First-principles data

* IrRhZn4Si2 [P-6m2]: mBEEF density of states within about 0.2 eV of the Fermi level 0.175 states/eV per atom
* rhombohedral Y₂LuAlO₆ [R-3], +2% biaxial strain parallel to (10-10): PBEsol (remark: without LO-TO splitting) highest zone-center phonon 653 cm-1
* Ta2WSnS8 [P3m1]: HSE06 density of states within about 0.4 eV of the Fermi level 0.299 states/eV per atom
* wolframite-type NiWO₄, +2% biaxial strain parallel to (001): r²SCAN+rVV10 (remark: not the ground state) volume 11 Å³/atom [measured: unstrained NiWO4 (P2/c): volume = 10.65 Å³/atom (diffraction)]
* tetragonal Rb₂MgH₄ [I4/mmm]: r²SCAN volume 17 Å³/atom
* cubic ScPtCoIn [F-43m]: PBEsol density of states within about 0.2 eV of the Fermi level 0.344 states/eV per atom, mean Fermi velocity 5.341 10⁵ m/s, spin polarisation near the Fermi level 39.73 %, shear modulus (Hill average) 60.21 GPa, Young's modulus (Hill average) 159.3 GPa, elastic constant C11 195.7 GPa
* monoclinic NS [P2₁/c]: PET-OMat-S+D3(BJ) (machine-learned potential) (remark: without LO-TO splitting) highest zone-center phonon 976 cm-1
* orthorhombic ordered SnS₁.₅Se₀.₅ [Ima2], -2% biaxial strain parallel to (001): LDA volume 22 Å³/atom
* CaAlPO [P63mc], on the lattice of CaAlAsO: AM05 calculated band gap 2.3 eV
* tetragonal ZrGeO₄ [I4₁/a], +4.5% biaxial strain parallel to (001): DD-r²SCANH calculated smallest direct gap 5.956 eV
* trigonal In₅AlP₄As₂ [P3m1], +1.6% biaxial strain parallel to (0001): evGW0@r²SCAN calculated smallest direct gap 1.189 eV
* tetragonal CaPd₂Ag₄ [I4/mmm]: HSE06 (remark: without LO-TO splitting) highest zone-center phonon 207 cm-1